Cs3PS3 (space group R3m), +0.75% uniaxial strain along [1-100] by HSE06 hybrid DFT → calculated electronic band gap 3.31 eV
WSn3S6Te2 (space group P3m1) by rVV10 → volume 24.3 Å³/atom
K2SeO4 (potassium selenate) (space group I4/mmm, no. 139) by TM → volume 13.6 Å³/atom; vs experiment: K2SeO4 (Pnma): volume = 17.19 Å³/atom (diffraction)
Ir2AgZn4 (space group Cmmm, no. 65) by SevenNet-l3i5 (machine-learned potential) → lowest zone-centre optic mode frequency (negative when imaginary) 42.85 cm^-1
K3RbTl4S4 (space group P3m1, no. 156) by r2SCAN meta-GGA → average electronic part of the relative permittivity 5.083, long-wavelength index of refraction (isotropic average) 2.255
Ca3W2N6 (space group I4/mmm, no. 139), (001)-plane biaxial strain: -3.6% by DFT (PBEsol) → DOS within ~0.4 eV of EF 0.106 states/eV per atom, strain energy Es 38.87 meV/atom, average of the two in-plane principal stresses (tension taken as positive) -13.04 GPa
BaSr3O4 (space group Pm-3m, no. 221) by PET-MAD-S 1.6 (machine-learned potential) → volume 18.3 Å³/atom
LaAg3Si (space group Cm), on the lattice of LaAg3Ga by BEEF-vdW → calculated electronic band gap 0.00 eV
MgHgGe2As4 (space group I-4, no. 82), uniaxial [001] strain of +2.4% by r2SCAN meta-GGA → strain energy Es 2.139 meV/atom, applied uniaxial stress (σ > 0 for tension) 1.177 GPa
BaBiBO4 (space group C2/m) by M05-2X → calculated min. direct gap 7.701 eV
YZr4O9 (space group P1), at 10 GPa by PET-OMat-S (machine-learned potential) → volume 11.8 Å³/atom
LuBrI2 (space group P21/m) by PET-OMat-S+D3(BJ) (machine-learned potential) → volume 35.7 Å³/atom